First-principles data

rutile hafnia in P4₂/mnm | DFT-r2SCAN | compression modulus: 227 GPa; vs experiment: HfO2 (PbCl2 type, Pnma): bulk modulus 340 GPa
YAsO3 in P21/c | r2SCAN+rVV10 | average volume per atom: 13.2 Å^3/atom
InGaN2 in I-42d | DFT-HSE06 | computed minimum direct energy gap: 1.53 eV | density ρ: 6.65 g cm⁻³ | formation energy ΔE_cp relative to the most competing phases: 73 meV atom⁻¹; vs experiment: In0.5Ga0.5N (alloy, wurtzite, P63mc): band gap 1.75 eV (film, 295 K, optical absorption)
Bi₂Sb₂C₃H₆Te₅Cl₂ in P-1 | rev-vdW-DF2 | density ρ: 5.27 g cm⁻³ | formation energy ΔE_cp relative to the most competing phases: 23 meV atom⁻¹
VC in P63/mmc | r2SCAN+rVV10 | G-modulus: 236 GPa | Young's modulus: 569 GPa; vs experiment: VC (Fm-3m): shear modulus 159 GPa, Young's modulus 434 GPa (297 K)
AlVO4 in P-1 | harmonic phonons in HSE06 (as a correction to r2SCAN's) | HSE06 mean phonon frequency ⟨ω⟩: 463 cm⁻¹ | E_ZPE from HSE06 phonons: 86.1 meV atom⁻¹ | phonon ω_min over cell-doubling q (HSE06, < 0 if imaginary): 65 cm⁻¹ | upper limit of the phonon spectrum calculated with HSE06: 1111 cm⁻¹ | one-dimensional root-mean-square displacement of vanadium at 0 K (HSE06): 0.0356 Å | HSE06-calculated mean force constant of the vanadium sublattice: 851 N/m
calcium neodymium telluride CaNd₂Te₄ in I-42d | r2SCAN+rVV10 (remark: 4f levels left out) | computed band gap: 1.38 eV
Cu₂Zn₃(AsO₄)₃ in C2/c, temperature: 300 | r2SCAN+U | four-phonon contribution to the total scattering rate of heat-carrying phonons at 300 K (BTE, r2SCAN+U): 11.1 % | Λ_50 (r2SCAN+U phonon BTE, 300 K): 11.3 nm
hafnium bismuth sulfide Hf₂BiS in P6₃/mmc | DFT-r2SCAN | ΔE_f: -0.83 eV per atom
CaSc₂O₄ (calcium scandate) in Pnma | DFT-r2SCAN | density ρ: 3.92 g cm⁻³ | formation energy ΔE_cp relative to the most competing phases: -17 meV atom⁻¹ | energy of cohesion: 6.76 eV per atom; vs experiment: density 3.89 g/cm³
PbTeO3 in P41, temperature: 300 | DFT-r2SCAN | c-axis κ_lat at 300 K from first-principles Boltzmann transport (r²SCAN): 0.70 W/m-K
MgSeO₃ (magnesium selenite) in Pnma | r2SCAN+rVV10 | G-modulus: 65 GPa | Young's modulus: 160 GPa
LiBa₃Ca₄ intermetallic in R-3m | DFT-r2SCAN | net spin moment: 0.00 Bohr magnetons per atom
RhBO₃ in R-3c | DD-r2SCANH with spin-orbit coupling | computed band gap: 3.10 eV
Be₂SeS in Pna2₁ | Boltzmann equation in r2SCAN | wave-like tunneling fraction of the lattice thermal conductivity at 300 K from the Boltzmann transport equation with r2SCAN: 0.24 % | max-to-min anisotropy ratio of the phonon thermal conductivity at 300 K from r²SCAN BTE calculations: 1.16 | minimum principal component of κ_ph(300 K) from the BTE at the r²SCAN level: 40.92 W/m-K | average phonon broadening relative to mode frequency at 300 K from the BTE with the r2SCAN functional: 0.33 % | r²SCAN-calculated mean κ_ph at 300 K: 43.3 W/m-K
hafnium titanium oxide HfTi₃O₈ in P-4m2, (1 0 1) surface plane | r2SCAN+rVV10 | γ_surf: 0.98 J/m2
sodium lanthanum gold oxide NaLa₂AuO₆ in P2₁/c | Slack's formula on r2SCAN's elastic constants | lattice thermal conductivity at 300 K from the Slack model: 3.1 W/m-K
NaAgPa2N4 in P-3m1 | DFT-HSE06 | net spin moment: 0.00 Bohr magnetons per atom
Na₇Sr₈Mg₉ intermetallic in R-3m | DFT-r2SCAN | compression modulus: 17 GPa
Mg4FeS5 in R-3m | DFT-r2SCAN | average volume per atom: 17.3 Å^3/atom
Ir3InB in Pm-3m | DFT-r2SCAN | absorption length at 30.4 nm (TDDFT): 10.7 nm | absorption length at 58.4 nm (TDDFT): 6.4 nm | 30.4 nm reflectivity calculated with time-dependent DFT: 2.14 % | 58.4 nm reflectivity calculated with time-dependent DFT: 19.0 %
BaLa2Si2S2 in R-3m, (10-14) surface | DFT-r2SCAN | work function: 2.85 eV
defect chalcopyrite zinc indium selenide | r2SCAN+rVV10 | G-modulus: 20 GPa | Young's modulus: 51 GPa
Ir₃Ga₄Al intermetallic in P-4n2 | DFT-r2SCAN | ΔE_f: -0.59 eV per atom
calcium lead tin selenide CaPb₂SnSe₄ in P4/mmm | r2SCAN+rVV10 | density ρ: 6.63 g cm⁻³ | formation energy ΔE_cp relative to the most competing phases: 22 meV atom⁻¹ | energy of cohesion: 3.84 eV per atom | Fermi-level density of states: 0.00 per eV per atom
potassium tin antimonide KSnSb in P6₃mc | r2SCAN+rVV10 | compression modulus: 26 GPa
zinc platinum oxide ZnPt₃O₇ in R-3, temperature: 300 | Boltzmann equation in PET-MAD, on a structure that the potential relaxed and DFT didn't | average lattice thermal conductivity at 300 K from the Boltzmann transport equation with a machine-learned potential: 48.55 W/m-K | κ_L along the highest-κ_L direction (BTE, MLIP, 300 K): 67.63 W/m-K | κ_L along the lowest-κ direction at 300 K (MLIP, BTE): 10.41 W/m-K | ratio of κ_L along the most conductive direction to that along the least conductive at 300 K (Boltzmann transport, ML interatomic potential): 6.50 | direction-averaged LTC in the isotopically pure limit at 300 K (MLP-based phonon BTE): 49.69 W/m-K | MLIP-BTE average phonon linewidth normalized by frequency at 300 K: 0.50 %
CaCO₃ (calcium carbonate) in C2 | DFT-r2SCAN | ε_elec from r2SCAN: 2.61; vs experiment: CaCO3 (R-3c): electronic permittivity 2.63 (in the basal plane, infrared reflectance)
GeSb12O20 in I23 | DFT-HSE06 | net spin moment: 0.00 Bohr magnetons per atom
PtTe5 in P21/m, (001) surface | DFT-r2SCAN | work function: 4.76 eV
palladium titanium oxide Pd₂TiO₆ in C2/m | DFT-r2SCAN | ΔE_f: -1.39 eV per atom
orthorhombic silicon diarsenide | phonons at Γ and the response to a field (r2SCAN+rVV10) | static dielectric constant used in AMSET: 10.8 | effective polar phonon energy: 36 meV